DFT results

PET-OMat-S+D3(BJ) (machine-learned potential) predicts that ordered WS$_{1.5}$Se$_{0.5}$ in Pm has a volume of 18 Å^3/atom. When Cs2O (R-3m) is measured, the volume is 33.10 Å³/atom (diffraction). SevenNet-0+D3(BJ) (machine-learned potential) gives anti-CdCl2-type cesium oxide a volume of 35 Å^3/atom. PET-OMAD-S (machine-learned potential) gives CdInGaSe$_{4}$ in I-4 a volume of 26 Å^3/atom. rev-vdW-DF2 gives HfZrTiSe$_{6}$ in R3 a volume of 24 Å^3/atom. PBEsol gives ordered Ge$_{0.5}$Si$_{0.5}$O$_{2}$ in Cmmm a volume of 9 Å^3/atom. When ZnO (P63mc) is measured, the volume is 11.90 Å³/atom (293 K, diffraction). PBEsol predicts that wurtzite zinc oxide in P6$_{3}$mc has a volume of 12 Å^3/atom. As measured, Bi2O2Se (I4/mmm) has a volume of 18.49 Å³/atom (diffraction). MACE-MPA-0+D3(BJ) (machine-learned potential) predicts that Bi2O2Se in I4/mmm has a volume of 18 Å^3/atom. When Si (Fd-3m) is measured, the volume is 20.02 Å³/atom (298 K, diffraction). r2SCAN predicts that diamond cubic Si in Fd-3m has a volume of 20 Å^3/atom.